DFT results

ordered Sn0.5Ge0.2Si0.3 (space group R3m, rhombohedral), under 3 GPa pressure | PBEsol (remark: without LO-TO splitting) | highest zone-center phonon frequency: 385 cm-1
Ta3W2 (space group R-3m, rhombohedral) | HSE06 (remark: without LO-TO splitting) | highest zone-center phonon frequency: 193 cm-1
Pt2CuAl3 (space group P-3m1, trigonal) | HSE06 (remark: without LO-TO splitting) | highest zone-center phonon frequency: 301 cm-1
Sc6TaVO2 (space group Fm-3m) | HSE12s (remark: doubtful: the run may have ended in a false, metastable or unconverged electronic or spin state; without LO-TO splitting) | highest zone-center phonon frequency: 368 cm-1
high-pressure δ-V2O5, biaxially strained by +1.5% in the (010) plane | PBEsol (remark: without LO-TO splitting) | highest zone-center phonon frequency: 939 cm-1; vs observed: unstrained V2O5 (layered V2O5 (PDF 41-1426), Pmmn): highest zone-centre phonon 996 cm⁻¹ (powder, operando Raman spectroscopy)
InSbSeTe2 (space group C2/m, monoclinic) | r2SCAN+D3(BJ) (remark: without LO-TO splitting) | highest zone-center phonon frequency: 186 cm-1
S (space group Cmme, orthorhombic), under 2 GPa pressure | rVV10 (remark: without LO-TO splitting) | highest zone-center phonon frequency: 707 cm-1; vs observed: S (orthorhombic S8, Fddd) at ambient pressure: highest zone-centre phonon 470 cm⁻¹ (powder, Raman)
ZrSi2CGe2 (space group Imm2, orthorhombic), biaxially strained by +3% in the (100) plane | PBEsol (remark: without LO-TO splitting) | highest zone-center phonon frequency: 808 cm-1
ReRuRhGe (space group F-43m, cubic) | HSE12 (remark: without LO-TO splitting) | highest zone-center phonon frequency: 157 cm-1
YAgTe2 (space group P2/m) | PET-OMat-S+D3(BJ) (machine-learned potential) (remark: without LO-TO splitting) | highest zone-center phonon frequency: 187 cm-1
Be2F3I (space group Cm) | HSE06+D3 (remark: without LO-TO splitting) | highest zone-center phonon frequency: 1030 cm-1
LiHg2BSe4 (space group I-4, tetragonal), biaxially strained by +3% in the (001) plane | r2SCAN (remark: without LO-TO splitting) | highest zone-center phonon frequency: 539 cm-1
Si4GeSn3 (space group Cmm2) | LDA (remark: without LO-TO splitting) | highest zone-center phonon frequency: 437 cm-1
NbSe2Br2 (space group P-1, triclinic) | rVV10 (remark: without LO-TO splitting) | highest zone-center phonon frequency: 321 cm-1
ordered In0.5Al1.5NP (space group Cm, monoclinic) | PBEsol (remark: without LO-TO splitting) | highest zone-center phonon frequency: 527 cm-1
Ag2Ga2S3Te (space group C2), -1.5% biaxial strain in the (010) plane | r2SCAN (remark: without LO-TO splitting) | highest zone-center phonon frequency: 351 cm-1
Rb2Na2HgAs2 (space group R-3m, rhombohedral) | HSE06 (remark: without LO-TO splitting) | highest zone-center phonon frequency: 237 cm-1
Zn3Pt6CoNi2 (space group C2/m, monoclinic) | MACE-MPA-0 (machine-learned potential) (remark: without LO-TO splitting) | highest zone-center phonon frequency: 214 cm-1
CuScCl4 (space group I-4, tetragonal), lattice fixed to that of CuInCl4 | r2SCAN (remark: without LO-TO splitting) | highest zone-center phonon frequency: 368 cm-1
PtCuAl (space group Ama2) | EAM (force field) (remark: without LO-TO splitting) | highest zone-center phonon frequency: 308 cm-1
ordered Al0.5Ga0.5Se (space group Cm, monoclinic), lattice fixed to that of AlGaTe2 | PET-OMat-S+D3(BJ) (machine-learned potential) (remark: without LO-TO splitting) | highest zone-center phonon frequency: 372 cm-1
BaAuIn5 (space group P4/mmm, tetragonal) | MACE-MPA-0 (machine-learned potential) (remark: without LO-TO splitting) | highest zone-center phonon frequency: 127 cm-1
Mn2CoAl (space group F-43m, cubic) | r2SCAN (remark: without LO-TO splitting) | highest zone-center phonon frequency: 338 cm-1
chalcopyrite MgSiAs2 (space group I-42d) | PBEsol (remark: without LO-TO splitting) | highest zone-center phonon frequency: 389 cm-1
ordered AlP0.75As0.25 (space group P-4m2, tetragonal), biaxially strained by +1% in the (001) plane | PBEsol (remark: without LO-TO splitting) | highest zone-center phonon frequency: 450 cm-1
MgLaCu2 (space group Fm-3m, cubic) | PBEsol (remark: without LO-TO splitting) | highest zone-center phonon frequency: 206 cm-1
Cu2CdSiS2Te2 (space group C2, monoclinic), uniaxial [001] strain of +1% | PBEsol (remark: without LO-TO splitting) | highest zone-center phonon frequency: 458 cm-1
ordered ScAl0.5In0.5 (space group Fm-3m, cubic) | LDA (remark: without LO-TO splitting) | highest zone-center phonon frequency: 257 cm-1
cubic SnO2 (space group Pa-3, cubic) | PET-OMAD-S (machine-learned potential) (remark: without LO-TO splitting) | highest zone-center phonon frequency: 625 cm-1; vs observed: SnO2 (rutile, P42/mnm): highest zone-centre phonon 776 cm⁻¹ (single crystal, B2g, Raman)
InAl2P2Bi (space group Cm, monoclinic) | PBEsol (remark: without LO-TO splitting) | highest zone-center phonon frequency: 430 cm-1
ScNi5 (space group F-43m, cubic), (111) in-plane biaxial strain of +1.6%, no out-of-plane cell relaxation | HSE06 (remark: without LO-TO splitting) | highest zone-center phonon frequency: 374 cm-1
Ba3Sn2S7 (space group I4/mmm) | PET-OMat-S (machine-learned potential) (remark: without LO-TO splitting) | highest zone-center phonon frequency: 329 cm-1